Calculated properties

Q: What does GGA-PBEsol give for antiperovskite Co3SnC (ε_biax = -2.4% in the (001) plane)?
A: The net moment is 0.24 μB per atom.

Q: What does GGA-PBE give for Fe4Pt (I4/mmm)?
A: The net moment is 2.24 μB per atom.

Task: estimate the PBE0 result for GdScO3 (P3m1).
Answer: net moment 1.40 μB per atom

Task: estimate the GGA-PBE result for NaCrSSe (R3m).
Answer: net moment 0.75 μB per atom

Q: What does HSE03 give for B1 CrN (remark: not the ground state)?
A: The net moment is 1.48 μB per atom.

Task: estimate the GGA-PBEsol result for Hf2WVO8 (Cmmm) (ε_biax = +2% in the (100) plane).
Answer: net moment 0.25 μB per atom

Q: What does r²SCAN give for LiVNBr (P-6m2) (at 2 GPa)?
A: The net moment is 0.25 μB per atom.

Task: estimate the GGA-PBE result for VPtSe4 (P2/m).
Answer: net moment 0.21 μB per atom

Q: What does GGA-PBE give for Co2Ge (Pnma) (ε_biax = -1% in the (010) plane)?
A: The net moment is 0.30 μB per atom.

Q: What does r²SCAN give for LiCrMn3O8 (P-1)?
A: The net moment is 0.00 μB per atom.

Task: estimate the HSE06 result for a free-standing 2D crystal of CrBr3 (in-plane strain: +1.5%, biaxial).
Answer: net moment 0.75 μB per atom

Task: estimate the r²SCAN result for HfVPtSe6 (P3m1).
Answer: net moment 0.14 μB per atom

Task: estimate the RPBE+U result for Na2NiTiO4 (P2/m) (+1.5% (100) biaxial strain, out-of-plane dimension fixed).
Answer: net moment 0.25 μB per atom

Q: What does GGA-PBEsol give for Mn3OF5 (P-1) (remark: not the ground state)?
A: The net moment is 1.56 μB per atom.

Task: estimate the GGA-PBEsol result for MnFe2Al (I4/mmm) (ε_biax = -1% in the (100) plane).
Answer: net moment 0.00 μB per atom
In experiments on unstrained MnFe2Al (Fm-3m), the saturation moment per atom is 0.3425 μB (2 K, spontaneous magnetization).

Q: What does PBE+U give for Ba2CrSO6 (I4/mmm)?
A: The net moment is 0.40 μB per atom.

Q: What does GGA-PBE give for Fe3Co3Ga2C (P4mm) (at a pressure of 4.5 GPa)?
A: The net moment is 0.81 μB per atom.

Q: What does WC give for cubic Laves phase DyAl2?
A: The net moment is 1.63 μB per atom.
As measured, DyAl2 (Fd-3m) has a net moment of 3.32 μB/atom (give or take 0.1, extrapolated to infinite field, at 2 K, by magnetometry, on a polycrystal).

Task: estimate the GGA-PBE result for Bi2RuFeO6 (Pmm2) (remark: doubtful).
Answer: net moment 0.33 μB per atom

Task: estimate the GGA-PBE result for Li3Ti3Co6Pd (P63/mmc).
Answer: net moment 0.41 μB per atom

Task: estimate the r²SCAN result for Fe2NiB3 (Cmcm).
Answer: net moment 0.43 μB per atom

Task: estimate the rSCAN result for MnNiP (P-62m) (ε_biax = +2.4% in the (10-10) plane).
Answer: net moment 1.01 μB per atom

Task: estimate the HSE06 result for Li2NiMn3O8 (R-3m) (+1% (0001) biaxial strain, out-of-plane dimension fixed) (remark: not the ground state).
Answer: net moment 0.79 μB per atom
Experiment gives unstrained LiNi0.5Mn1.5O4 (alloy, spinel) a saturation moment per atom of 0.469 μB (4.2 K).

Q: What does optB88-vdW give for a sheet of CoCrS2I2 (on the lattice of CoCrS2Br2)?
A: The net moment is 0.49 μB per atom.